Simulation summary

## Zn4Ni3Hf (space group No. 139), constrained to the HfTi3Zn4 lattice
SCAN results
density of states within about 0.2 eV of the Fermi level: 0.813 states/eV per atom
spin polarisation near the Fermi level: 32.49 %
largest spin moment on one atom: 0.555 μB

## MgCd2Zn2O5 (space group Imm2)
PBEsol results
hole mass (harmonic mean over directions): 0.366 m_e
shear modulus (Hill average): 27.42 GPa
Young's modulus (Hill average): 76.54 GPa
Poisson's ratio (Hill average): 0.396
longitudinal speed of sound in a polycrystal: 5.277 km/s

## MoNaCl6 (space group No. 148)
PBEsol results
transverse speed of sound in a polycrystal: 1.460 km/s
elastic Debye temperature: 166.5 K

## PoTeSe4 (space group P2/m), +1.8% shear strain between [100] and [010]
r2SCAN+D3(BJ) results
mean distance to the nearest neighbour: 2.828 Å
shortest distance from Po to its first shell of neighbours: 2.869 Å
longest distance from Po to its first shell of neighbours: 2.883 Å

## Ti3Ga5 (space group Pmmm)
HSE06 results
computed band gap: 0.0 eV

## Zn4LaMg2 (space group No. 139)
r²SCAN results
volume: 19 Å³/atom

## CuAu3I4 (space group P-43m)
N12 results
formation energy: 0.0 eV/atom

## AlTi3C2 (space group No. 194)
r²SCAN results
lattice constant a: 3.069 Å
lattice constant c: 18.64 Å
density: 4.251 g/cm³
mean distance to the nearest neighbour: 2.230 Å
measured: a = 3.072 Å (hexagonal MAX phase (312), synchrotron powder XRD), density 4.2 g/cm³ (312 MAX phase)